Simulation summary

With r2SCAN+U, we obtain for NaCrTcO4 [Cm] a largest atomic moment of 2.40 μB, a magnetisation of 0.00 T and a lead of parallel spins over the best other order of -132 meV per magnetic atom.
With r2SCAN+U, we obtain for rhombohedral CoF₆K₂Pd [R-3] a largest atomic moment of 2.57 μB, a magnetisation of 0.08 T and a lead of parallel spins over the best other order of -134 meV per magnetic atom.
Calculations on tetragonal Be₂Fe₅P [I4/mmm] with r²SCAN yield a largest atomic moment of 2.53 μB, a magnetisation of 1.58 T, a size of the spin polarisation at Fermi level of 20 % and a lead of parallel spins over the best other order of 64 meV per magnetic atom.
Calculations on LiFeNi2 [Fm-3m] with r²SCAN yield a largest atomic moment of 3.18 μB, a magnetisation of 1.23 T, a size of the spin polarisation at Fermi level of 50 % and a lead of parallel spins over the best other order of 121 meV per magnetic atom.
Calculations on orthorhombic GdPt [Pnma] with r²SCAN yield a largest atomic moment of 7.08 μB, a magnetisation of 1.88 T, a size of the spin polarisation at Fermi level of 9 % and a lead of parallel spins over the best other order of 4 meV per magnetic atom. Experiment gives it a saturation moment per atom of 3.35 μB (polycrystal, 4.2 K, spontaneous magnetization).
With r2SCAN+U, we obtain for monoclinic Cl₂CoF₄K₂ [C2/m] (remark: the magnetic order is undecided) a largest atomic moment of 1.05 μB, a magnetisation of 0.00 T and a lead of parallel spins over the best other order of 0.0 meV per magnetic atom.
With r2SCAN+U, we obtain for tetragonal vanadium(II) fluoride [I4₁/amd] a largest atomic moment of 2.28 μB, a magnetisation of 0.00 T and a lead of parallel spins over the best other order of -30 meV per magnetic atom.
Calculations on CrSCl [I41md] with GGA-PBE yield a largest atomic moment of 2.72 μB, a magnetisation of 0.57 T and a lead of parallel spins over the best other order of 28 meV per magnetic atom.
Calculations on orthorhombic CsSe₆U₂ [Immm] with GGA-PBE yield a largest atomic moment of 1.92 μB, a magnetisation of 0.18 T, a size of the spin polarisation at Fermi level of 92 % and a lead of parallel spins over the best other order of 0.0 meV per magnetic atom.
With r2SCAN+U+rVV10, we obtain for V2SBr4 [C2/c] a largest atomic moment of 1.82 μB, a magnetisation of 0.00 T and a lead of parallel spins over the best other order of -4 meV per magnetic atom.
With r²SCAN, we obtain for orthorhombic BSiU₂ [Pmn2₁] a largest atomic moment of 1.19 μB, a magnetisation of 0.00 T, a size of the spin polarisation at Fermi level of 0.0 % and a lead of parallel spins over the best other order of -11 meV per magnetic atom.
With r²SCAN, we obtain for monoclinic Ag₅Fe₃O₁₀Zn₂ [C2/m] a largest atomic moment of 3.82 μB and a magnetisation of 0.62 T.
Calculations on CuNi(BO3)F [Pc] with r2SCAN+U yield a largest atomic moment of 1.70 μB, a magnetisation of 0.00 T and a lead of parallel spins over the best other order of -13.2 meV per magnetic atom.
With r²SCAN, we obtain for Rh2VGe [Fm-3m] a largest atomic moment of 1.74 μB, a magnetisation of 0.62 T, a size of the spin polarisation at Fermi level of 74 % and a lead of parallel spins over the best other order of 25.4 meV per magnetic atom.
With r2SCAN+rVV10, we obtain for Rb4MnSeCl4 [P3m1] a largest atomic moment of 4.31 μB, a magnetisation of 0.00 T and a lead of parallel spins over the best other order of -67 meV per magnetic atom.
Calculations on trigonal Cs₄F₂Fe₄O₇ [P321] with r²SCAN yield a largest atomic moment of 3.50 μB, a magnetisation of 0.00 T and a lead of parallel spins over the best other order of -458 meV per magnetic atom.
Calculations on hexagonal Ga₂Ru₃Sr [P6/mmm] with r²SCAN yield a largest atomic moment of 1.00 μB, a magnetisation of 0.32 T, a size of the spin polarisation at Fermi level of 29 % and a lead of parallel spins over the best other order of 11.5 meV per magnetic atom.
With r2SCAN+rVV10, we obtain for Co3InN [Pm-3m] a largest atomic moment of 1.08 μB, a magnetisation of 0.69 T, a size of the spin polarisation at Fermi level of 50 % and a lead of parallel spins over the best other order of 83 meV per magnetic atom.
With r²SCAN, we obtain for CaMnO3 [I4/mcm] a largest atomic moment of 2.40 μB, a magnetisation of 0.00 T and a lead of parallel spins over the best other order of -57 meV per magnetic atom. Experiment gives CaMnO3 (orthorhombic perovskite, Pnma) an ordered moment of 2.75 μB (for Mn).
Calculations on orthorhombic LiMn₂N₃ [Cmc2₁] with r²SCAN yield a largest atomic moment of 2.55 μB, a magnetisation of 0.00 T, a size of the spin polarisation at Fermi level of 0.0 % and a lead of parallel spins over the best other order of -12 meV per magnetic atom.
Calculations on tetragonal rubidium ferrite [I-42d] with r²SCAN yield a largest atomic moment of 3.49 μB, a magnetisation of 0.00 T and a lead of parallel spins over the best other order of -464 meV per magnetic atom. Experimentally, RbFeO2 (Pbca) has an ordered moment of 3.925 μB (for Fe, neutron powder diffraction).
With r²SCAN, we obtain for orthorhombic Mn₃S₂Te [Cmcm] a largest atomic moment of 4.31 μB, a magnetisation of 0.00 T and a lead of parallel spins over the best other order of -189 meV per magnetic atom.
With r²SCAN, we obtain for hexagonal Al₂Ba₃Si₃Zn [P-62m] a largest atomic moment of 0.04 μB, a magnetisation of 0.02 T, a size of the spin polarisation at Fermi level of 22 % and a lead of parallel spins over the best other order of 15 meV per magnetic atom.
Calculations on tetragonal CoInSc₂ [P4/mmm] with GGA-PBEsol (remark: the magnetic order is undecided) yield a largest atomic moment of 0.71 μB, a magnetisation of 0.08 T, a size of the spin polarisation at Fermi level of 16 % and a lead of parallel spins over the best other order of 4 meV per magnetic atom.